Computed values

Crystal, Space group, System, measured, Method, Remark, Result
CoPtSi2, Pmc21, "(010) surface, 11.8 Å film", -, PBEsol, -, surface energy per unit area 2.34 J/m^2
TiTa3NbC5, Imm2, "(010) surface, t_film = 8.9 Å", -, PET-OMat-S (machine-learned potential), -, surface energy per unit area 1.24 J/m^2
chromium tantalate, I4_1md, "(110) surface, t_film = 4.6 Å", -, PBEsol, -, valence band maximum below the vacuum level 5.74 eV
ordered FeTe0.75S1.25, R3, -, -, PET-OMat-S (machine-learned potential), -, polycrystalline transverse sound velocity 3.618 km s⁻¹; Debye temperature (elastic) 474.6 K
quaternary Heusler VFeCoSi, -, "neutral Co antisite on the Fe site, 32-atom simulation cell, with respect to the elemental phases", -, PW91, doubtful: it includes the strain energy of another functional's geometry, E_f -0.01 eV
HfZrTiN3, Imm2, "(010) surface, t_film = 9.0 Å", -, PET-MAD-S 1.6 (machine-learned potential), -, surface energy per unit area 1.36 J/m^2
BiIn3O6, R3, "Pb substituting for In (site 3 of 3), 1 in 9", -, PBE, -, "cell length a 5.746 angstrom; c 15.18 angstrom; doped-site bond distance d_avg, averaged over the 6 nearest neighbours 2.413 angstrom; relative change in volume per atom 2.337 %"
Si5CGe4, R3m, "(11-20) surface, t_film = 7.5 Å", -, LDA, -, DOS within ~0.2 eV of E_F 0.264 states/eV per atom
PbSiN2, P3m1, "sheet, 1-layer", -, PBE+D3(BJ), -, formation energy per atom -0.09 eV per atom
γ-molybdenum monocarbide, P-6m2, -, "a = 2.901 Å (γ, hexagonal), density = 8.7 g/cm³ (γ, hexagonal)", PBEsol, -, cell length a 2.888 angstrom; c 2.806 angstrom; crystal density 8.842 g/cm³; mean nearest-neighbor separation 2.179 angstrom; smallest interatomic separation 2.179 angstrom
LaScTa2O8, C2, -, -, LDA, -, average nearest-neighbor distance around Ta (CN = 4) 1.907 angstrom
Pt5InAs, P4/mmm, "neutral As antisite on the In site, 28-atom simulation cell, with respect to the elemental phases", -, PBE, -, E_f 1.85 eV
zinc blende gallium nitride, F-43m, "(110) surface, t_film = 7.9 Å", "bulk GaN (sphalerite, F-43m): band gap = 3.27 eV", LDA, -, calculated minimum direct band gap 1.710 eV
tungstenite (tungsten disulfide), P6_3/mmc, -, volume = 17.68 Å³/atom (diffraction), LDA, -, atomic volume 16.9 Å³ per atom
ordered LiTa0.5Nb0.5O3, R3, "neutral Li monovacancy (site 2 of 2), 40-atom supercell", -, PBE, -, mean radial displacement of the defect's first coordination shell (positive outward) 0.115 angstrom; largest host-atom relaxation distance 0.159 angstrom
InGaAlP3, P3m1, "(11-20) surface, t_film = 8.0 Å", -, PBE0@PBE, -, calculated VBM–CBM gap 2.76 eV